First-principles data

With HSE06@PBE, we obtain for B3 zinc oxide a theoretical electronic band gap of 2.34 eV. When it is measured, the band gap is 3.27 eV (zinc blende).
With DFT-LDA, we obtain for CaCo$_2$O$_4$ (space group Fd$\bar{3}$m, #227) (remark: doubtful: it includes the strain energy of another functional's geometry) a total-energy difference E − E_Pnma of 105.9 meV/atom.
With DFT (PBE), we obtain for Pt$_2$PdNiSi$_4$ (space group Pm, #6) (P = 20 GPa) an atomic volume of 13.2 Å³ per atom.
With DFT (r2SCAN), we obtain for L10 FeNi (-2% [110] uniaxial strain) an atomic volume of 11.1 Å³ per atom. Measurements on unstrained FeNi (P4/mmm) find a volume of 11.49 Å³/atom (diffraction).
With PET-OMat-S (machine-learned potential), we obtain for Nb$_2$VSi$_6$ (space group C222, #21) an enthalpy of formation of -0.50 eV per atom.
With DFT (PBEsol), we obtain for K$_2$SnCSiO$_7$ (space group P2$_1$/m, #11) an electron band mass of 0.67 m₀.
With DFT (r2SCAN), we obtain for DyPtBi (space group F-43m) (-1.5% biaxial strain in the (001) plane) a theoretical electronic band gap of 0.00 eV.
Calculations on AgFeF3 (space group Pnma) with DFT (r2SCAN) yield a magnetic moment of 0.00 μ_B/atom.
With DFT (PBE), we obtain for ZnCuSn2O6 (space group Cm) a highest spin magnetic moment among all atomic sites of 0.596 Bohr magnetons.
Calculations on L10 AuCu (space group P4/mmm) (at 3 GPa) with EAM (force field) (remark: doubtful: it relaxed to a cell whose proportions differ from the given one's by over 8%) yield an atomic volume of 13.9 Å³ per atom. In experiments on AuCu (P4/mmm) at ambient pressure, the volume is 14.39 Å³/atom (diffraction).
With DFT (PBEsol), we obtain for NiCuAl$_2$ (space group P4/mmm, #123) an atomic volume of 12.2 Å³ per atom.
With DFT (PBE), we obtain for Hg$_2$SSe (space group P6$_3$mc, #186) a lowest q = 0 optical phonon frequency ν$_{opt}$ (minus sign if imaginary) of 18.21 1/cm.
With DFT (r2SCAN), we obtain for Zr3SiO8 (space group Pmmm) a theoretical min. direct gap of 1.899 eV.
Calculations on CdPtCl$_6$ (space group R$\bar{3}$m, #166) with PET-MAD-S 1.6+D3(BJ) (machine-learned potential) yield an atomic volume of 29.9 Å³ per atom.
Calculations on Pt$_4$S$_7$Te (space group R3m, #160) with DFT (PBEsol) yield an electron band mass of 0.35 m₀.
Calculations on Mo2SeTe3 (space group Pm) (+2% biaxial strain in the (001) plane) with r2SCAN+D3(BJ) yield a density of states within about 0.4 eV of the Fermi energy of 0.343 states/eV per atom, a strain energy of 8.693 meV/atom and a mean in-plane stress σ$_∥$ (positive = tensile) of 2.951 GPa.
With PBE+D4, we obtain for CuAlCl$_4$ (cuprous aluminum tetrachloride) (space group P2/m, #10) (+2.4% [100] uniaxial strain) a strain energy of 0.854 meV/atom and a tension-positive uniaxial stress of 0.515 GPa.
With DFT (PBE), we obtain for AsTaO$_4$ (space group Cmmm, #65) (lattice parameters set to SbTaO$_4$ values) (remark: doubtful) an orientationally averaged effective hole mass (harmonic average) of 1.966 m₀.
Calculations on Fe$_7$Co (space group Immm, #71) (+0.5% (001) biaxial strain) with MEAM (force field) yield an atomic volume of 11.8 Å³ per atom.
Calculations on Zn$_4$GeSiO$_8$ (space group I$\bar{4}$, #82) with SevenNet-l3i5+D3(BJ) (machine-learned potential) yield an atomic volume of 12.0 Å³ per atom.
With DFT (PBE), we obtain for PdAu6AgIn2 (space group P3m1) (at 1 GPa) (remark: doubtful) a density of states within about 0.2 eV of the Fermi energy of 0.340 states/eV per atom.
With DFT-LDA, we obtain for α-lithium aluminate (space group R$\bar{3}$m, #166) (+0.5% (11$\bar{2}$0) biaxial strain) a lowest q = 0 optical phonon frequency ν$_{opt}$ (minus sign if imaginary) of 254.2 1/cm, a one-third of the trace of the high-frequency dielectric tensor of 3.084 and a polarization-averaged long-wavelength refractive index of 1.756. In the lab, unstrained LiAlO2 (phase not stated) shows a refractive index of 1.6223 (at 589 nm, middle principal value).
With DFT (PBEsol), we obtain for Si$_2$C (disilicon carbide) (space group P3m1, #156) a density of states within about 0.4 eV of the Fermi energy of 0.152 states/eV per atom.
With DFT (PBEsol), we obtain for CuAu-type LiBi a lowest q = 0 optical phonon frequency ν$_{opt}$ (minus sign if imaginary) of 189.5 1/cm.
With MACE-MPA-0+D3(BJ) (machine-learned potential), we obtain for BaSrTi$_2$O$_6$ (BST50) (space group Fm$\bar{3}$m, #225) (remark: without LO-TO splitting) a highest-frequency Γ mode without LO–TO splitting of 783 1/cm.
Calculations on Te$_3$O$_4$ (space group Pmmm, #47) with DFT (r2SCAN) (remark: doubtful: it includes the strain energy of another functional's geometry) yield an enthalpy of formation of -0.52 eV per atom.
Calculations on Mg$_3$Cd$_3$Zn$_2$O$_8$ (space group Pmm2, #25) (+1.5% (001) biaxial strain) with DFT (PBE) yield a theoretical electronic band gap of 0.79 eV.
Calculations on Si$_6$GeC$_5$ (space group P31m, #157) (+1% (0001) biaxial strain) with DFT-LDA yield a theoretical electronic band gap of 1.43 eV.
With DFT (PBE), we obtain for NiPt$_3$Pd$_2$Au$_2$ (space group Fmm2, #42) (+0.75% (010) biaxial strain) a magnetic moment of 0.21 μ_B/atom.
Calculations on MnVCS (space group P3m1, #156) ((0001) plane strained biaxially by +2.4%, remaining dimensions unchanged) with DFT (PBEsol) (remark: doubtful) yield a strain energy of 12.90 meV/atom.
With DFT (PBEsol), we obtain for olivine iron phosphate (space group Pnma, #62) (remark: not the ground state) a theoretical electronic band gap of 0.00 eV.
Calculations on MgZnO$_2$ (space group P3m1, #156) (-1% (0001) biaxial strain) with mBJ yield a theoretical electronic band gap of 3.31 eV. Experimentally, MgZnO2 (alloy, P63mc) has a band gap of 4.5 eV (film).